GaAlO3 (R-3), (11-20) surface, 7.4 Å film | HSE06@PBE | computed band gap 3.90 eV; vs lab value: GaAlO3 (alloy, R-3c): band gap = 6.45 eV (film, XPS energy-loss onset)
Ge9Sn (Cm) | HSE03 | computed band gap 0.00 eV; vs lab value: Ge0.9Sn0.1 (alloy, Fd-3m): smallest direct gap = 0.53 eV (film, 59 nm, 82 K, photovoltage spectroscopy)
trigonal Te (P3121), (0001) surface, 5.9 Å film | DFT-PBE | computed band gap 0.54 eV; vs lab value: bulk Te (P3121): band gap = 0.34 eV (crystalline Te)
AlGa4Sb5 (Imm2) | optB88-vdW | computed band gap 0.00 eV; vs lab value: Al0.2Ga0.8Sb (alloy, F-43m): band gap = 0.94 eV (300 K, cast ingot, p-type 8.6e17 to 2.8e18 cm-3, optical)
elemental silicon-III (110) surface, slab thickness 4.7 Å, H-passivated | DFT-HSE06 | computed band gap 2.85 eV; vs lab value: bulk Si (Ia-3): band gap = 0.03 eV (far-infrared transmission)
α-HGaO2 (Pnma), (010) surface, 4.5 Å film | DFT-PBEsol | computed band gap 2.74 eV; vs lab value: HGaO2 (Pnma): band gap = 4.9 eV (nanostructure, UV-vis absorption)
Nb3Sn, (111) film, about 7 Å thick, with Ga for the outermost Sn | DFT-PBE | computed band gap 0.00 eV
diantimony tritelluride (Sb2Te3) (R-3m), 2D sheet, 1-layer slab | DFT-HSE06 | computed band gap 1.03 eV; vs lab value: bulk Sb2Te3 (R-3m): band gap = 0.3 eV (300 K)
delta-Al3Ni2 (0001) surface, film 14.7 angstroms in thickness | PW91 | computed band gap 0.00 eV
Co2HfSi2 (I4/mmm) | optB86b-vdW | computed band gap 0.00 eV
AlSb (F-43m), (110) surface, 19.8 Å film | HSE06@PBE | computed band gap 1.26 eV; vs lab value: bulk AlSb (F-43m): band gap = 1.63 eV (300 K, bulk)
Ga2SSe, 2D sheet | DFT-HSE06 | computed band gap 3.12 eV
orthorhombic tridymite (silicon(IV) oxide) (C222_1) | HSE06@PBE | computed band gap 7.26 eV; vs lab value: SiO2 (amorphous, fused silica): band gap = 9.0 eV (298 K)
γ-InSe (R3m), sheet, 3 layers | DFT-HSE06 | computed band gap 1.47 eV; vs lab value: InSe (R3m): band gap = 1.39 eV (nanostructure, 7 layers, 300 K, Photoluminescence)
WCrSi4 (C2/m), (100) surface, 15.3 Å film | DFT-PBEsol (remark: doubtful) | computed band gap 0.00 eV
Y2TaNbO8 (P1) | r²SCAN+rVV10 | computed band gap 3.16 eV